First-principles data

K2NiF4-type dicalcium silicate, biaxial ε∥ = +1%, (110) plane by vdW-DF-cx -> volume per atom 10.9 Å³/atom; vs lab value: unstrained Ca2SiO4 (P21/c): volume 12.32 Å³/atom (diffraction)
ordered Hf₀.₅Ti₀.₅O₂ (P2₁2₁2, #18), biaxial ε∥ = -2%, (001) plane by PBE -> volume per atom 11.2 Å³/atom
HfSnS₄ (P3m1, #156), biaxial ε∥ = +2%, (0001) plane by PET-OMat-S+D3(BJ) (machine-learned potential) -> volume per atom 22.9 Å³/atom
Sr₆GeN₂S (P4/mmm, #123) by PET-MAD-S 1.6 (machine-learned potential) -> volume per atom 26.4 Å³/atom
ScTaO₄ (scandium tantalate) (I4̄m2, #119), +1.5% [100] uniaxial strain by PBEsol -> volume per atom 13.2 Å³/atom
HfSi₄C₃Ge₂ (I4̄m2, #119), -2% [001] uniaxial strain by PET-OMat-S (machine-learned potential) -> volume per atom 15.4 Å³/atom
In₃Ga₂AlAs₆ (Cm, #8) by LDA -> volume per atom 24.8 Å³/atom
Ba₂YNbO₆ (BYNO) (Fm3̄m, #225), biaxial ε∥ = +0.75%, (110) plane by PBEsol -> volume per atom 15.0 Å³/atom; vs lab value: unstrained Ba2YNbO6 (Fm-3m): volume 14.99 Å³/atom (diffraction)
bcc aluminum by PBE -> volume per atom 16.9 Å³/atom; vs lab value: Al (Fm-3m): volume 16.41 Å³/atom (diffraction)
L12 Ag₃In by WC -> volume per atom 18.1 Å³/atom; vs lab value: volume 17.79 Å³/atom (diffraction)
ordered Mg₀.₅Zn₀.₅TiO₃ (R3, #146), biaxial ε∥ = +0.5%, (0001) plane by PET-MAD-S 1.6 (machine-learned potential) -> volume per atom 10.3 Å³/atom
LuAlO₃ (LuAP) (I4/mcm, #140) by vdW-DF-cx -> volume per atom 9.9 Å³/atom
InAlP2 (P-4m2), +0.8% uniaxial strain along [001] by PBEsol -> volume per atom 22.8 Å³/atom
BaZrSe₃ (barium zirconium selenide) (P6₃/mmc, #194) by PBEsol -> volume per atom 27.1 Å³/atom
ordered Hf₀.₂₅Zr₀.₇₅O₂ (P4̄m2, #115) by AM05 -> volume per atom 11.1 Å³/atom
ordered Ta₀.₅Nb₀.₅P₂ (Cm, #8), +0.75% [100] uniaxial strain by PBE -> volume per atom 16.1 Å³/atom
high quartz (silica) by CHGNet 0.3.0 (machine-learned potential) -> volume per atom 14.1 Å³/atom; vs lab value: volume 13.23 Å³/atom (diffraction)
ZnGePAs (P3m1, #156) by PET-OMAD-S (machine-learned potential) -> volume per atom 21.2 Å³/atom
AlB₇N₈ (Cm, #8), external pressure of 1 GPa by PBE+D3(BJ) -> volume per atom 9.4 Å³/atom
MnFeB₈ (C2/m, #12) by PBE -> volume per atom 7.3 Å³/atom
Tl6VNbO8 (Amm2), +0.8% biaxial strain in the (001) plane by PBE -> volume per atom 21.9 Å³/atom
ZrMoN₂ (P3̄m1, #164) by PBE -> volume per atom 11.2 Å³/atom
Ti₂CdP₂ (P4mm, #99), external pressure of 10 GPa by PET-OMat-S (machine-learned potential) -> volume per atom 19.0 Å³/atom
ordered PbS₀.₅Se₀.₅ (P4/mmm, #123) by PBEsol -> volume per atom 27.6 Å³/atom